Calculated properties

- V (Im-3m), started as bcc: GAM volume per atom 13.6 Å³/atom [experimental value: volume = 13.83 Å³/atom (diffraction)]